First-principles data

rhombohedral CdSe in R3m was studied in revTPSS, where its computed electronic band gap equals 0.78 eV. Experimentally, CdSe (phase not stated) has a band gap of 1.7 eV (bulk macrocrystals).
TiWAl6 in C2/m (+1% uniaxial strain along [100], other dimensions held) was studied in WC, where its computed electronic band gap equals 0.00 eV.
orthorhombic MoP$_2$ in Cmc2$_1$ was studied in r²SCAN, where its computed electronic band gap equals 0.00 eV. In the lab, it shows a band gap of 0 eV (orthorhombic Cmc21, metallic, no gap).
Within GGA-PBEsol, rhombohedral Ag$_3$ZrF$_7$ in R3m is found to have a computed electronic band gap of 1.28 eV.
Ag6Si2O7 in P2/c was studied in GW (G0W0@r²SCAN), where its computed electronic band gap equals 1.43 eV.
Within DFT-LDA, trigonal Pb$_2$SnSe$_3$ in P$\bar{3}$m1 is found to have a computed electronic band gap of 0.00 eV. Experimentally, Pb2SnSe3 (alloy, Fm-3m) has a band gap of 0.1 eV (film, doped, 2 K, infrared Landau-level magneto-spectroscopy).
CuNbO3 in C2/m (+1.5% uniaxial strain along [001]) was studied in AM05, where its computed electronic band gap equals 1.19 eV. Experimentally, unstrained CuNbO3 (monoclinic, C2/m) has a band gap of 2.0 eV.
GaAl3N2P2 in P3m1 (-0.75% biaxial strain in the (11-20) plane) was studied in HSE12, where its computed electronic band gap equals 0.32 eV.
trigonal Hf$_2$Ni$_4$ZnGa in P$\bar{3}$m1 (+1.6% uniaxial strain along [1-100], other dimensions held) was studied in r²SCAN, where its computed electronic band gap equals 0.00 eV.
monoclinic La$_2$ScAlO$_6$ in C2/m was studied in PBEsol0, where its computed electronic band gap equals 6.17 eV.
cubic Mg$_6$SnO$_8$ in Fm$\bar{3}$m (+1.5% biaxial strain in the (001) plane) was studied in HSE, where its computed electronic band gap equals 5.40 eV.
Within HSE, trigonal WTi$_2$SiC$_4$ in P3m1 is found to have a computed electronic band gap of 0.00 eV.
Within r²SCAN, monoclinic Na$_2$ScBiSe$_2$S$_2$ in P2/m (+1.5% biaxial strain in the (001) plane, other dimensions held) is found to have a computed electronic band gap of 1.99 eV.
monoclinic IrMn$_3$Ag$_2$ in Pm (-1% biaxial strain in the (001) plane) was studied in r²SCAN, where its computed electronic band gap equals 0.00 eV.
hexagonal ordered Ti$_2$CTe$_{0.5}$Se$_{0.5}$ in P$\bar{6}$m2 was studied in N12, where its computed electronic band gap equals 0.00 eV.
Within r²SCAN, trigonal HfMo$_2$Si$_3$C$_6$ in P3m1 is found to have a computed electronic band gap of 0.00 eV.